Calculated properties

formula & symmetry & method & result & lab value \\
\hline
rhombohedral CrCl$_3$ & #167 & DFT-HSE06 & volume 20.8 Å³ per atom & CrCl3 (P3212): volume = 22.60 Å³/atom (diffraction) \\
YAu2Ga2 & I4/mmm & DFT-PBEsol & resistivity times mean free path, ρλ (along c) 17.31 10⁻¹⁶ Ω m² & - \\
YTi2InC & P4/mmm & DFT-r2SCAN & density 5.785 g/cm³; mean distance to the nearest neighbour 2.387 Å; lattice constant a 4.326 Å; lattice constant c 4.778 Å; mean distance from the Y site to its 2 nearest neighbours 2.389 Å & - \\
tetragonal ScW$_2$Al$_4$ & #139 & DFT-r2SCAN & energy of formation -0.31 eV per atom & - \\
tetragonal KRbRuO$_2$Cl$_4$ & #119 & MACE-MPA-0 (machine-learned potential) & volume 29.0 Å³ per atom & - \\
hcp Ag & - & DFT-PBEsol & volume 16.7 Å³ per atom & volume = 17.81 Å³/atom (diffraction) \\
Ba2Sc2O5 & C2/m & DFT-PBEsol & volume 16.1 Å³ per atom & - \\
tetragonal Pd$_4$Zn$_2$AgSn & #123 & PET-OMAD-S (machine-learned potential) & volume 15.1 Å³ per atom & - \\